Calculated properties

| compound | space group | case | method | result | observed |
|---|---|---|---|---|---|
| NaCaCdSb | F-43m | - | PET-OMAD-S (machine-learned potential) | formation energy per atom -0.5 eV per atom | - |
| Al1 Br6 Lu1 | C2 | - | GAM | effective mass of electrons 0.58 mₑ | - |
| F3 Li2 Na1 O3 W1 | R3 | - | DFT-HSE06 | atomic volume 11 Å³ per atom | - |
| Al7 P4 Sb3 | R3 | - | DFT-PBEsol | mean clamped-ion dielectric constant 10.27; orientationally averaged refractive index in the long-wavelength limit 3.205 | - |
| Ba1 O3 Sb1 | R-3 | -2.25% biaxial strain in the (11-20) plane, other dimensions held | HISS+SOC | theoretical energy band gap 2.2 eV | unstrained Ba1 O3 Sb1 (breathing-distorted cubic perovskite, Fm-3m): smallest direct gap 2.54 eV (powder, 300 K, diffuse reflectance spectroscopy) |
| Ba2ScAuO4 | P4/mmm | - | r2SCAN+D3(BJ)-ATM | lowest q = 0 optical phonon frequency ν_opt (minus sign if imaginary) 72.40 cm^-1; mean clamped-ion dielectric constant 4.534; orientationally averaged refractive index in the long-wavelength limit 2.129; linear birefringence (e-ray index minus o-ray index) 0.131 | - |
| Co4HfNbSi4 | Cmmm | +2.4% uniaxial strain along [100] | DFT-r2SCAN | lowest q = 0 optical phonon frequency ν_opt (minus sign if imaginary) 113.6 cm^-1 | - |
| Ni3 Ru1 | I4/mmm | - | r2SCAN+rVV10 | near-Fermi-level density of states (DOS, window half-width ≈ 0.2 eV) 1.405 states/eV per atom; average Fermi velocity 2.299 10⁵ m/s | - |
| Ga1 S1 Se1 Tl1 | C2/m | - | DD-r2SCANH | theoretical minimum direct band gap 1.473 eV | - |
| Au1 Cd1 Sn1 | F-43m | on the lattice of AgAuSn | SevenNet-0 (machine-learned potential) | lowest q = 0 optical phonon frequency ν_opt (minus sign if imaginary) 100.0 cm^-1 | - |
| Ga5 In2 N7 | R3m | - | MACE-MPA-0+D3(BJ) (machine-learned potential) | lowest q = 0 optical phonon frequency ν_opt (minus sign if imaginary) 42.61 cm^-1 | - |
| Al1 As1 O4 | F-43m | - | OFR2 | formation energy per atom -1.9 eV per atom | Al1 As1 O4 (P3121): formation enthalpy -1431.1 kJ/mol (298.15 K) |